Calculated properties

* Bi₂SeTe₂, sheet: GGA-PBE computed energy gap 0.86 eV
* L12 NiAu₃: DFT-LDA computed energy gap 0.00 eV
* CdAg₂SiSe₄ in Fmm2: HSE06@PBE computed energy gap 1.34 eV
* Pb2HfZrO6 in P4/mmm: HSE06@PBE computed energy gap 3.51 eV
* cubic SnSrO₃: GW (G₀W₀@PBE) computed energy gap 2.42 eV [experiment: SnSrO3 (orthorhombic, Pnma): optical gap = 3.88 eV (powder, UV-Vis reflectance)]
* Ge₂SSe in Pmn2₁: LDA (VWN) computed energy gap 0.70 eV [experiment: Ge2SSe (alloy, Pnma): band gap = 1.38 eV (polarised absorption and photoreflectance)]
* MgCdZn2O4 in P3m1, -1% uniaxial strain along [11-20]: HSE06@PBE computed energy gap 1.91 eV
* BaCaSn2O6 in P4/mmm: HSE03 computed energy gap 2.80 eV
* InAlAsBi in P3m1: WC computed energy gap 0.00 eV
* LaLuO3 in P3m1, +1% biaxial strain in the (0001) plane: HSE03 computed energy gap 5.03 eV [experiment: LaLuO3 (Pnma): optical gap = 5.6 eV (at an unstated temperature, on a single crystal)]
* In4Se3S in P3m1, +4.5% shear strain between [11-20] and [0001]: PBE0@PBE computed energy gap 1.82 eV
* TaNb2P3 in Fdd2, +4.5% shear strain between [010] and [001]: GGA-PBEsol computed energy gap 0.00 eV
* 2H-GaP, biaxial ε_∥ = -0.5%, (0001) plane: GW (G₀W₀@PBE) computed energy gap 2.08 eV [experiment: GaP (P63mc): band gap = 2.19 eV (nanostructure, film, 10 K, photoluminescence excitation)]
* LiNaS₂ in P3m1: HSE06@PBE computed energy gap 2.11 eV
* cubic ZrBaO₃, initial space group R3m: HSE06@PBE computed energy gap 5.06 eV [experiment: band gap = 5.3 eV (cubic perovskite)]
* SnGeTe2 in C2/m, +1.5% biaxial strain in the (100) plane: HSE06@PBE computed energy gap 0.40 eV
* AlYN₂ in C2/m: r2SCAN meta-GGA computed energy gap 0.90 eV
* Al₅Ni in C2/m: GGA-PBE computed energy gap 0.00 eV
* Sc₂O₃ in R-3c: HSE06 hybrid DFT computed energy gap 5.97 eV [experiment: Sc2O3 (Ia-3): band gap = 5.7 eV]
* SrI₂ in Pnma, uniaxial strain ε = -1.5% along [100]: GGA-PBE computed energy gap 3.84 eV
* TiW in Cmmm, +1% biaxial strain in the (010) plane: r2SCAN meta-GGA computed energy gap 0.00 eV
* Cr6CoCu in P-6m2: r2SCAN meta-GGA computed energy gap 0.00 eV
* PbFBr in P4/nmm, with the lattice vectors of PbFCl: DFT-LDA computed energy gap 2.34 eV
* Mg₂SSe in P4/mmm, uniaxially strained by +1.5% along [110], zero transverse strain: GW (G₀W₀@PBE) computed energy gap 3.40 eV